Simulation summary

| Formula | Space group | Case | Theory | Remark | Result | experimental value |
|---|---|---|---|---|---|---|
| ZrS2 | I-42d | - | DFT (PBEsol) | - | density ρ 2.952 g/cm^3; mean nearest-neighbour distance 2.402 Å; a 5.733 Å; c-axis lattice parameter 10.64 Å; average nearest-neighbor distance at the 4-coordinate Zr site 2.402 Å | ZrS2 (phase not stated): density 3.87 g/cm³ (hexagonal) |
| In2AsSb | P4mm | started as Pmm2 | DFT (PBE) | - | average volume per atom 26.9 Å³/atom | - |
| Ba4HfZrTi2O12 | Amm2 | -1% biaxial strain in the (100) plane | DFT (PBE) | - | average volume per atom 14.0 Å³/atom | - |
| hafnium niobium carbide HfNbC₂ | P4/mmm | under biaxial strain of -0.8% in the (100) plane | r2SCAN meta-GGA | - | average volume per atom 11.7 Å³/atom | - |
| Li₂CaGeO₄ | I4̄2m | - | DFT (PBEsol) | - | average volume per atom 10.8 Å³/atom | volume 10.89 Å³/atom (diffraction) |
| NaLiGe2 | C2/c | - | PET-OMat-S (machine-learned potential) | without LO-TO splitting | highest Γ-point phonon frequency 316 cm⁻¹ | - |
| PbZrO₂Se | P4/mmm | at 5 GPa | DFT (PBE) | - | directionally averaged hole effective mass (harmonic mean) 0.170 m_0 | - |
| Sb2Al3As5 | R3m | - | DFT (PBE) | - | formation energy per atom -0.17 eV/atom | - |
| titanium nitride TiN | - | - | SCAN | - | DOS within ~0.2 eV of E_F 0.406 states/eV per atom; avg. Fermi velocity v_F 7.349 10⁵ m/s | - |
| manganese rhodium silicide MnRhSi | Pnma | - | MACE-MPA-0 (machine-learned potential) | - | formation energy per atom -0.61 eV/atom | - |
| L12 Fe₃Pd | - | magnetic ordering: ferromagnetic | DFT (PBEsol) | - | formation energy per atom 0.09 eV/atom | - |
| cesium silver aluminum hydride Cs₂AgAlH₆ | Fm3̄m | - | DFT (PBEsol) | without LO-TO splitting | highest Γ-point phonon frequency 1164 cm⁻¹ | - |
| Ba₃SiS | P3m1 | at 2 GPa | HSEsol | - | calculated smallest valence-to-conduction band gap at the same k-point 0.830 eV | - |
| Hf2NbCr2N5 | R3m | - | MACE-MPA-0 (machine-learned potential) | - | K_0 242 GPa | - |
| Sr2ZrRuO6 | Pmna | - | optB86b-vdW | - | calculated bandgap 0.00 eV | - |
| B₂AsSb | P4̄m2 | under biaxial strain of +1% in the (001) plane | WC | - | ΔE vs. the undeformed cell 2.396 meV per atom; half-trace of the in-plane stress tensor (compression negative) 2.342 GPa | - |
| sodium hafnium chloride Na₂Hf₃Cl₈ | R3m | - | WC | doubtful | effective mass of electrons 1.07 m_0 | - |
| Sn₄S₃Se₄Te | P3m1 | in the unit cell of W₄S₃Se₄Te | optB88-vdW | - | DOS within ~0.4 eV of E_F 0.572 states/eV per atom | - |
| BiSbS₃ | - | 2D sheet | r²SCAN+SOC | doubtful | E_vac − E_CBM 5.31 eV | - |
| molybdenum selenide MoSe₂ | - | 2D sheet | HSE06@PBE | doubtful: the step to a band edge, which was taken from another method's bands, may not hold here | valence band maximum below the vacuum level 5.46 eV | - |
| ordered In₀.₅Ga₀.₅Se | R3m | - | optB88-vdW | without LO-TO splitting | highest Γ-point phonon frequency 256 cm⁻¹ | - |
| Ga3PAs2 | P3m1 | -1% uniaxial strain along [1-100] | GFN1-xTB (tight binding) | - | average volume per atom 23.3 Å³/atom | - |
| niobium tungsten selenide NbWSe₄ | P6̄m2 | - | optB86b-vdW | - | DOS within ~0.2 eV of E_F 0.468 states/eV per atom | - |
| barium zirconium tin oxide Ba₂ZrSnO₆ | P4/mmm | - | r2SCAN meta-GGA | - | calculated smallest valence-to-conduction band gap at the same k-point 3.765 eV | BaZr0.5Sn0.5O3 (alloy, Pm-3m): band gap 4.2 eV (UV-vis diffuse reflectance at room temperature) |